Compound & Space group & System & Functional & Result & expt. \\
\hline
InGaAl2N4 & R-3m & -3% uniaxial strain along [0001] & r²SCAN & lattice constant a 3.013 Å; lattice constant c 28.77 Å; density 6.486 g/cm³; mean distance to the nearest neighbour 2.082 Å; shortest distance from N to its first shell of neighbours 2.045 Å; longest distance from N to its first shell of neighbours 2.244 Å & - \\
KTlPb2Cl6 & R3 & - & HSE06 & lattice constant a 7.780 Å; lattice constant c 19.59 Å; density 4.222 g/cm³; mean distance to the nearest neighbour 2.939 Å & - \\
ZrNbAlC & P63mc & - & r²SCAN & lattice constant a 3.194 Å; lattice constant c 14.33 Å; density 5.854 g/cm³; mean distance to the nearest neighbour 2.393 Å & - \\
Cu5Ga & Cmmm & (001)-plane biaxial strain: +2% & r²SCAN & lattice constant a 3.732 Å; lattice constant b 10.90 Å; lattice constant c 3.557 Å; density 8.896 g/cm³; mean distance to the nearest neighbour 2.530 Å; shortest distance from Cu to its first shell of neighbours 2.519 Å & - \\
NaAlSe2 & C2 & +1.2% uniaxial strain along [010] & r²SCAN & lattice constant a 6.000 Å; lattice constant b 14.34 Å; lattice constant c 6.922 Å; density 2.320 g/cm³; mean distance to the nearest neighbour 2.533 Å; shortest distance from Al to its first shell of neighbours 2.391 Å & - \\
GaS (gallium(II) sulfide) & R3m & (0001)-plane biaxial strain: +3% & r2SCAN+D3(BJ) & lattice constant a 3.684 Å; lattice constant c 22.76 Å; density 3.791 g/cm³; mean distance to the nearest neighbour 2.358 Å; shortest distance from Ga to its first shell of neighbours 2.358 Å; longest distance from Ga to its first shell of neighbours 2.438 Å & unstrained GaS (3-layer polytype, R3m): a = 3.601, c = 23.38 Å (powder, X-ray diffraction); unstrained GaS (hexagonal (lamellar), P63/mmc): density 3.86 g/cm³ \\
Ga3NAs2 & I-4m2 & - & r²SCAN & lattice constant a 3.754 Å; lattice constant c 15.68 Å; density 5.607 g/cm³; mean distance to the nearest neighbour 2.247 Å; shortest distance from Ga to its first shell of neighbours 2.106 Å & - \\
Sc3Se2S & Immm & - & r²SCAN & lattice constant a 3.803 Å; lattice constant b 5.340 Å; lattice constant c 11.54 Å; density 4.606 g/cm³; mean distance to the nearest neighbour 2.609 Å; shortest distance from Se to its first shell of neighbours 2.687 Å & - \\
YScO4 & Cm & - & HSE06 & lattice constant a 6.681 Å; lattice constant b 3.543 Å; lattice constant c 5.943 Å; density 4.697 g/cm³; mean distance to the nearest neighbour 1.909 Å; β of the conventional cell 95.92 ° & - \\
InScO2 & R-3m & - & r²SCAN & lattice constant a 3.373 Å; lattice constant c 18.58 Å; density 5.221 g/cm³; mean distance to the nearest neighbour 2.091 Å & - \\
ZnSiPAs & I212121 & - & HSE06 & lattice constant a 5.491 Å; lattice constant b 5.536 Å; lattice constant c 10.70 Å; density 4.070 g/cm³; mean distance to the nearest neighbour 2.321 Å; mean distance from As to its 4 nearest neighbours 2.399 Å & - \\
Y3Zn & P4/mmm & - & r²SCAN & lattice constant a 3.578 Å; lattice constant c 8.827 Å; density 4.879 g/cm³; mean distance to the nearest neighbour 3.202 Å & - \\
InGa2AlAs4 & R3m & - & r²SCAN & lattice constant a 4.085 Å; lattice constant c 40.16 Å; density 4.985 g/cm³; mean distance to the nearest neighbour 2.474 Å & - \\
SnGe2SeS2 & Cm & - & PBEsol & lattice constant a 6.910 Å; lattice constant b 3.906 Å; lattice constant c 9.611 Å; density 5.212 g/cm³; mean distance to the nearest neighbour 2.603 Å; mean distance from S to its 3 nearest neighbours 2.613 Å & - \\
Al4Si & I4/m & - & r²SCAN & lattice constant a 6.242 Å; lattice constant c 3.954 Å; density 2.932 g/cm³; mean distance to the nearest neighbour 2.784 Å & - \\
FeB2 & Pnma & at 5 GPa & r²SCAN & lattice constant a 4.764 Å; lattice constant b 4.756 Å; lattice constant c 3.693 Å; density 6.149 g/cm³; mean distance to the nearest neighbour 1.819 Å; shortest distance from B to its first shell of neighbours 1.726 Å & - \\